Simulation summary

| Formula | Space group | Case | Theory | Remark | Volume [Å³ per atom] | measured |
|---|---|---|---|---|---|---|
| Ga4Te2SeS | #156 | -1.2% biaxial strain in the (0001) plane | DFT (LDA) | - | 25.4 | - |
| zincblende zinc sulphide | - | - | PW91 | - | 20.1 | volume = 19.09 Å³/atom (diffraction) |
| wurtzite cuprous chloride | #186 | - | MS2 | - | 19.4 | volume = 21.25 Å³/atom (diffraction) |
| ferric sulfide (Fe2S3) | #167 | -0.8% biaxial strain in the (0001) plane | DFT-PBE | - | 13.6 | - |
| CaMgAsCl | #25 | - | PBE+SOC | - | 24.7 | - |
| LuYO3 | P3m1 | - | DFT-PBEsol | - | 12.7 | - |
| germanium(IV) fluoride (GeF4) | #139 | - | DFT (LDA) | doubtful: it relaxed to a cell whose proportions differ from the given one's by over 8% | 10.8 | GeF4 (I-43m): volume = 16.50 Å³/atom (diffraction) |
| Al3B3N4As2 | #156 | - | PBE+D3(BJ) | - | 12.6 | - |
| RuFe2Ni | P4/mmm | at 5 GPa | DFT-PBE | - | 11.8 | - |
| intermetallic Co2Al5 | #194 | -1.5% biaxial strain in the (0001) plane | DFT-r2SCAN | - | 13.1 | unstrained Co2Al5 (P63/mmc): volume = 13.67 Å³/atom (diffraction) |
| cubic double perovskite strontium gallium tantalate | - | - | DFT-PBE | - | 12.7 | Sr2GaTaO6 (I4/m): volume = 12.27 Å³/atom (298 K, diffraction) |
| SnGe9 (tin germanide) | #44 | -1% biaxial strain in the (100) plane | DFT-r2SCAN | - | 23.6 | - |